Computed values

Crystal  Symmetry  Case  Theory  Remark  Theoretical direct gap Eg,dir [eV]  experiment
Al2CO  I-42d  +2% uniaxial strain along [100]  r²SCAN  -  2.663  -
Cs2 H2 S1 Se1  Pm, No. 6  at the lattice parameters of Rb2H2SSe  r²SCAN  -  3.417  -
Bi4 S3 Te3  Pmn21, No. 31  sheared by +1.5% between the [010] and [100] axes  r2SCAN+D3(BJ)  -  0.997  unstrained Bi2Te1.5S1.5 (alloy, R-3m): band gap 0.2 eV (ARPES at 10-80 K)
Mg3Cd2O5  C2/m  -  HSE06  -  3.321  -
SnMgSe2  P63mc  -  BEEF-vdW  -  1.547  -
Ba2HfS2Te2  I4/mmm  -  LDA  doubtful: the gap is so narrow that the bands may be crossed or inverted  0.092  -
R-Nb2O5  C2/m, No. 12  -  B1WC  -  4.308  Nb2O5 (orthorhombic, Pbam): band gap 3.5 eV
Ge2 N2 O1  Cmc21, No. 36  (001)-plane biaxial strain: -0.8%  DD-RSH-CAM  -  5.988  -
BeZnTe2  Pmn21  +2.4% uniaxial strain along [001]  r²SCAN  -  2.387  -
Ga1 In2 N4 Sc1  R3m, No. 160  -  PBEsol  -  1.295  -
Bi2 Hf1 O6 Pb1  R3, No. 146  -  HLE17  -  3.568  -
In3 Na1 P2 Te2  P-4m2, No. 115  (001)-plane biaxial strain: -3%  r2SCAN+rVV10  -  0.873  -